Computed values

With hybrid DFT (HSE06), we obtain for CrON [C2/m] a computed Eg (direct) of 1.35 eV. With hybrid DFT (HSE06), we obtain for tetragonal FeS a computed Eg (direct) of 2.24 eV. As measured, FeS (P-62c) has a band gap of 0.1 eV (p-type). Calculations on tetragonal LaOCl (at the r²SCAN equilibrium geometry) with G0W0 from r2SCAN, plus r2SCAN's shift by spin-orbit coupling yield a computed Eg (direct) of 6.44 eV. With GW (G0W0 from r2SCAN), we obtain for K2Cd2O3 [P21/c] a computed Eg (direct) of 2.29 eV. Calculations on strontium titanium nitride (SrTiN2) [P4/nmm] with GW (G0W0 from r2SCAN) yield a computed Eg (direct) of 1.91 eV, a computed SOC-corrected band gap of 1.90 eV and a computed smallest direct gap including spin–orbit coupling (SOC) of 1.90 eV. Measurements on it find a band gap of 1.63 eV (polycrystal, optical absorption edge). Calculations on BiVO8Se2 [P21/c] (at the r²SCAN equilibrium geometry) with G0W0 from r2SCAN yield a computed Eg (direct) of 4.26 eV. With hybrid DFT (HSE06), we obtain for cesium yttrium iron sulfide (CsYFeS3) [P21/m] a computed Eg (direct) of 2.35 eV. Calculations on lead titanium oxide (PbTiO3) [P21/m] with hybrid DFT (HSE06) yield a computed Eg (direct) of 4.07 eV. Calculations on MgCu2SiTe4 [I-42m] with GW (G0W0 from r2SCAN) yield a computed Eg (direct) of 1.77 eV, a computed SOC-corrected band gap of 1.56 eV and a computed smallest direct gap including spin–orbit coupling (SOC) of 1.61 eV. With GW (G0W0 from r2SCAN), we obtain for AgAl(SeO4)2 [C2/m] a computed Eg (direct) of 5.62 eV, a computed SOC-corrected band gap of 5.34 eV and a computed smallest direct gap including spin–orbit coupling (SOC) of 5.52 eV. With GW (G0W0 from HSE06), we obtain for CuAuSe4 [P21/m] a computed Eg (direct) of 1.20 eV, a computed SOC-corrected band gap of 0.62 eV and a computed smallest direct gap including spin–orbit coupling (SOC) of 1.22 eV. Experimentally, it has an optical gap of 0.52 eV (roughly, at room temperature, by diffuse reflectance). With G0W0 from r2SCAN, plus r2SCAN's shift by spin-orbit coupling, we obtain for marshite (CuI) (after r2SCAN+rVV10 structural relaxation) a computed Eg (direct) of 2.82 eV. Experiment gives it a band gap of 2.95 eV.